Calculated properties

| Compound | Space group | System | Method | Result | observed |
|---|---|---|---|---|---|
| Co4(HPO2Cl)(H2PO2)3Cl4·4H2O | P1, #1 | - | r2SCAN+U+rVV10 | shear modulus G 10 GPa; E 25 GPa | - |
| Li4BaSrCaSi2N6 | P1, #1 | (1-10) slab | r2SCAN meta-GGA | surface energy 0.9 J m⁻² | - |
| BiCu2SbS4 | P2_1/c, #14 | - | r2SCAN+rVV10 | mass density 5.77 g/cm³; energy relative to competing phases 14 meV atom⁻¹; cohesive energy per atom 3.59 eV per atom | - |
| HoCuIn | P-62m | (11-21) surface | r2SCAN meta-GGA | surface energy 1.2 J m⁻² | - |
| Be4W2H12C3O8F4 | Cmc21 | - | r2SCAN+rVV10 | stabilisation energy of the self-trapped hole relative to the delocalised hole 0.87 eV; self-trapped hole level depth 4.02 eV | - |
| Mg2TaN3 | Cmcm, #63 | - | r2SCAN meta-GGA | bulk modulus B 158 GPa | - |
| Ta28O33 | P4/mmm, #123 | - | r2SCAN meta-GGA | E_form -2.3 eV per atom | - |
| Tl2Cd7Te10 | C2, #5 | - | r2SCAN+rVV10 | bulk modulus B 34 GPa | - |
| GeSe | Pca2_1, #29 | - | r2SCAN+D4 | volume 25 Å³ per atom | GeSe (Pnma): volume 22.91 Å³/atom (diffraction) |
| OsIr3 | P6_3/mmc, #194 | - | r2SCAN meta-GGA | volume 14 Å³ per atom | - |
| FeIr4 | I4/m, #87 | - | r2SCAN meta-GGA | volume 14 Å³ per atom | - |
| CaOsO3 | Pnma | (121) surface | r2SCAN meta-GGA | workfunction 4.6 eV | - |